With r2SCAN, we obtain for strontium tin sulfide (Sr3SnS) (Pm-3m) an enthalpy of formation of -1.27 eV atom⁻¹.

Calculations on KAg2BiCl6 (R-3) with PET-MAD-S 1.6 (machine-learned potential) yield a lowest zone-center optical phonon frequency (negative if imaginary) of 33.40 cm^-1.

Calculations on In4SeS (R-3m) (at 1 GPa) with AM05 yield a calculated electronic band gap of 0.00 eV.

With EV93, we obtain for Hg2Mg3S4Se (R3m) (on the lattice of Pb2Mg3S4Se) a directional harmonic mean hole mass ⟨1/m_h*⟩⁻¹ of 0.450 m₀.

Calculations on lutetium aluminum oxide (Lu3AlO) (Pm-3m) with r2SCAN yield a lowest zone-center optical phonon frequency (negative if imaginary) of 94.16 cm^-1.

Calculations on SrCa3Po4 (Pm-3m) (+1% biaxial strain in the (110) plane) with HSE06 yield a D_calc of 5.888 g cm⁻³, a mean distance to the closest neighbouring atom of 3.317 angstrom, a shortest bond length from Po to its first coordination sphere of 3.317 angstrom, a longest Po bond length in the first coordination shell of 3.345 angstrom and a strain perpendicular to the (110) plane of -0.814 %.

Calculations on PbCdSn2Te4 (P2/m) with PET-OMAD-S (machine-learned potential) yield an enthalpy of formation of -0.30 eV atom⁻¹.

Calculations on the Ti-Pt-Al compound TiPt2Al5 (I4/mmm) (+2.4% uniaxial strain along [100]) with LDA yield a calculated electronic band gap of 0.00 eV.

In experiments on unstrained Ba2ZrO4 (I4/mmm), the volume is 17.16 Å³/atom (diffraction). With LDA, we obtain for Ruddlesden-Popper Ba2ZrO4 (I4/mmm) (+3% uniaxial strain along [001]) a mean atomic volume of 16.4 Å³ per atom.

Calculations on Sr4PBiS (I4mm) (at 3 GPa) with GLLB-SC yield a directional harmonic mean hole mass ⟨1/m_h*⟩⁻¹ of 0.626 m₀.

With PET-OMAD-S+D3(BJ) (machine-learned potential), we obtain for C6H21GaN3P (Cc) a mean atomic volume of 8.6 Å³ per atom.

Calculations on NiAs-type IrSn (P63/mmc) (at 3 GPa) with sX-LDA yield an electronic density of states near the Fermi level (within about 0.2 eV) of 0.295 states/eV per atom and a mean magnitude of the group velocity on the Fermi surface of 9.809 10⁵ m/s.

Calculations on Ti3VAl2N2 (P-3m1) (P-3m1 order with 0% unlike pairs) with MACE-MPA-0 (machine-learned potential) yield a mean atomic volume of 12.8 Å³ per atom.

Calculations on InB6As7 (R3) with PBEsol yield a directional harmonic mean hole mass ⟨1/m_h*⟩⁻¹ of 0.240 m₀, a modulus of rigidity (Hill average) of 95.52 GPa, a Hill Young's modulus E_H of 226.3 GPa, a C11 of 254.4 GPa and a C12 of 53.38 GPa.

With r2SCAN, we obtain for titanium tungsten germanide (Ti2WGe2) (P4/mbm) a bulk modulus K of 177 GPa.

With r2SCAN, we obtain for HgB2GeO6 (R-3) (-1.5% biaxial strain in the (11-20) plane) a directional harmonic mean hole mass ⟨1/m_h*⟩⁻¹ of 1.719 m₀, an E(ε) − E(0) of 4.287 meV atom⁻¹ and an average of the two in-plane principal stresses (tension taken as positive) of -4.333 GPa.

Calculations on UNCl (P4/nmm) (+2% uniaxial strain along [001]) with HISS yield a max. atomic spin moment m_s of 1.590 μ_B.

Calculations on GaAl4BSb6 (P3m1) with r2SCAN yield a bulk modulus K of 59 GPa.

With r²SCAN+D4, we obtain for C14H8S6 (P2_1/c) (at 1 GPa) a directional harmonic mean hole mass ⟨1/m_h*⟩⁻¹ of 1.982 m₀.

As measured, unstrained SiC (6H, P63mc) has an electron mass of 0.61 m_e. Calculations on moissanite-6H (SiC) (+5.4% shear strain between [11-20] and [1-100]) with TM (remark: doubtful: the result may have an error that comes from the set-up or the analysis) yield an electron effective mass of 0.41 m₀.

With HSE06+D3, we obtain for ZrSn2S4Se2 (C2/m) (+3% biaxial strain in the (001) plane) a calculated lowest direct band-gap energy E_dir of 1.069 eV, an E(ε) − E(0) of 18.31 meV atom⁻¹ and an average of the two in-plane principal stresses (tension taken as positive) of 3.820 GPa.

With r²SCAN+D3(BJ), we obtain for W3Se4STe (Cm) (at 1 GPa) a calculated electronic band gap of 0.99 eV.

Calculations on aluminum tantalum oxide (AlTaO4) (P1) with revPBE0 yield a calculated electronic band gap of 5.29 eV.

With MS1, we obtain for Ta2Ru2SiGe (Pm) an electronic density of states near the Fermi level (within about 0.2 eV) of 0.705 states/eV per atom.